Calculated properties

MACE-MPA-0 (machine-learned potential) predicts that ruthenium cobalt lead oxide (RuCoPbO6) (space group P312, #149) has an elastic modulus C44 of 27.84 GPa, an isotropic Poisson ratio (VRH) of 0.300, a polycrystalline longitudinal sound velocity of 4.160 km s⁻¹, a vt (polycrystal) of 2.222 km s⁻¹ and a ΘD (elastic) of 316.1 K.

HSE06 gives CaNiCu2 intermetallic (space group R3m, #160) a formation energy of -0.04 eV atom⁻¹.

PBEsol predicts that MgCu4In intermetallic (space group F-43m, #216) (remark: without LO-TO splitting) has a top zone-centre optical mode of 314 cm^-1.

PBEsol gives barium lanthanum silver antimonide (BaLaAg2Sb2) (space group P-3m1, #164) (on the lattice of BaLaPd2Sb2) a N(E) within ~0.2 eV of EF of 0.579 states/eV per atom, an isotropically averaged Drude plasma energy of 2.222 eV, a free-carrier plasma energy in the ab plane of 2.687 eV, a directionally averaged resistivity–mean free path product of 32.36 10⁻¹⁶ Ω m² and an in-plane ρλ product of 22.45 10⁻¹⁶ Ω m².

HSE06 predicts that strontium oxide (SrO2) (space group Pna21, #33) has a volume per atom of 14.9 Å^3/atom. Measurements on SrO2 (I4/mmm) find a volume of 13.76 Å³/atom (diffraction).

r2SCAN+rVV10 predicts that Al2PtPd intermetallic (space group P4/mmm, #123) has a N(E) within ~0.2 eV of EF of 0.314 states/eV per atom and a Fermi-surface average of vF of 9.787 10⁵ m/s.

HSE06+D3(BJ) predicts that InSb (space group P4/nmm) has a N(E) within ~0.2 eV of EF of 0.152 states/eV per atom.

r2SCAN+D3(BJ) predicts that potassium tin lead fluoride (K2SnPbF6) (space group Pm, #6) (remark: doubtful: it includes the strain energy of another functional's geometry) has a formation energy of -2.70 eV atom⁻¹.

HISS predicts that Ba3CaMg2 intermetallic (space group P4/mmm, #123) has a N(E) within ~0.4 eV of EF of 0.941 states/eV per atom.

PBEsol gives Ga2AlAsBi2 (space group P3m1, #156) a formation energy of 0.00 eV atom⁻¹.

r²SCAN gives Hf2MnRh (space group P4/mmm) (+1.6% uniaxial strain along [110], other dimensions held) a softest optical mode frequency at q = 0 (negative if unstable) of 80.01 cm^-1.

optB88-vdW predicts that YSI (space group Pmmn, #59) has a theoretical band gap of 2.49 eV.

r²SCAN gives lithium lead chloride (LiPbCl3) (space group Pm, #6) a softest optical mode frequency at q = 0 (negative if unstable) of 58.02 cm^-1, an average ε∞ of 3.093 and an isotropically averaged refractive index n(λ → ∞) of 1.759.

r²SCAN predicts that lanthanum tantalum oxide (LaTaO4) (space group Cmc21, #36) (+2% uniaxial strain along [010], other dimensions held) has an average nearest-neighbour interatomic distance of 2.031 angstrom, a shortest La nearest-neighbour distance of 2.402 angstrom and a maximum first-shell bond length around lanthanum of 3.027 angstrom.

PET-OMat-S (machine-learned potential) gives ZrTaNb intermetallic (space group P3m1, #156) a bulk modulus K of 135 GPa.

HSE06 gives zinc antimonide (Zn7Sb) (space group P-6m2, #187) a formation energy of 0.13 eV atom⁻¹.